Br5HfIRb2 (I4mm, No. 107), sheared by +1.5% between the [110] and [001] axes by DFT-PBEsol -> direction-averaged optical dielectric constant 3.669, long-wavelength index of refraction (isotropic average) 1.915
CNRu2Ta2 (Pm, No. 6) by vdW-DF-cx -> average DOS within approximately ±0.2 eV of the Fermi level 0.530 states/eV per atom
AgSc3As2Se2 (P-4m2), on the lattice of AgAl3As2Se2 by DFT-r2SCAN -> lowest zone-center optical phonon frequency (negative if imaginary) -55.34 1/cm
AlCuRu2 (P4/mmm, No. 123) by HSEsol -> average DOS within approximately ±0.2 eV of the Fermi level 0.454 states/eV per atom
Hf4S3Se3Te2 (P3m1, No. 156) by r²SCAN+rVV10 -> average DOS within approximately ±0.4 eV of the Fermi level 0.206 states/eV per atom, G_H 20.28 GPa, E_VRH 50.42 GPa, stiffness matrix element C11 113.8 GPa, stiffness matrix element C12 22.74 GPa, stiffness matrix element C13 9.52 GPa
La3SnO (Pm-3m), -0.8% biaxial strain in the (001) plane by DFT-r2SCAN (remark: without LO-TO splitting) -> highest-frequency Γ mode without LO–TO splitting 354 1/cm
BeMg3S2Te2 (R3m, No. 160) by DFT-PBEsol -> average electron effective mass 0.24 m_0
FrI2Tl (R-3m, No. 166) by DFT-r2SCAN -> direction-averaged optical dielectric constant 3.597, long-wavelength index of refraction (isotropic average) 1.897, optical birefringence (extraordinary minus ordinary) -0.070
RbKLiRhH6 (P3m1) by DFT-PBEsol -> V/N 14.3 A^3/atom
Cs2GeH6O6 (R-3, No. 148) by optPBE-vdW (remark: doubtful) -> directionally averaged hole effective mass (harmonic mean) 6.289 m_0
SiBr3 (R-3) by r²SCAN+D3(BJ) -> V/N 33.6 A^3/atom [experiment: SiBr3 (C2/m): volume = 33.76 Å³/atom (173 K, diffraction)]
AuCs3O (Pm-3m, No. 221) by DFT-PBEsol -> bulk modulus K 16 GPa
Y2HfZrSb2 (Immm) by SevenNet-0 (machine-learned potential) -> highest zone-center phonon frequency of the computed cell 156.8 1/cm, ΔE_mix vs. I4/mmm YZrSb and I4/mmm YHfSb -0.837 meV/atom
Au2Cl6Zr (P-3m1, No. 164) by SCAN -> average electron effective mass 0.40 m_0
AuCuPd2V6 (Amm2, No. 38) by SevenNet-0 (machine-learned potential) -> ΔH_f -0.17 eV per atom
CaCl4CsRb (I4mm, No. 107), +1.2% equibiaxial strain in (001) by DFT (LDA) -> V/N 31.8 A^3/atom
HfZrLi2 (P4mm) by MACE-MPA-0 (machine-learned potential) -> stiffness matrix element C44 22.24 GPa, Poisson's ratio from the Hill-averaged bulk and shear moduli 0.250, longitudinal sound speed in the polycrystalline material 3.296 km/s, shear sound speed (polycrystalline) 1.903 km/s, θ_D^el 226.8 K
Ba2SrZn (P4/mmm, No. 123) by PET-MAD-S 1.6 (machine-learned potential) -> V/N 46.3 A^3/atom
Be4CdTe8Zn3 (P3m1, No. 156) by DFT-PBEsol -> directionally averaged hole effective mass (harmonic mean) 0.407 m_0, G_H 27.51 GPa, E_VRH 70.25 GPa, stiffness matrix element C11 88.48 GPa, stiffness matrix element C12 34.39 GPa
MgPt7 (Fm-3m, No. 225) by PET-OMat-S (machine-learned potential) -> lowest zone-center optical phonon frequency (negative if imaginary) 80.95 1/cm
GaAl3P3N (Amm2) by MACE-MPA-0 (machine-learned potential) -> bulk modulus K 91 GPa
Y2ZnZr (P4mm, No. 99) by MACE-MPA-0 (machine-learned potential) -> bulk modulus K 51 GPa
CdCu2GeSe2Te2 (C2, No. 5) by PET-OMAD-S (machine-learned potential) (remark: without LO-TO splitting) -> highest-frequency Γ mode without LO–TO splitting 241 1/cm
B2NP (R3m, No. 160), -0.75% equibiaxial strain in (0001) by GFN1-xTB (tight binding) -> total energy per atom referenced to zero strain 1.555 meV/atom, mean in-plane stress σ_∥ (positive = tensile) -3.800 GPa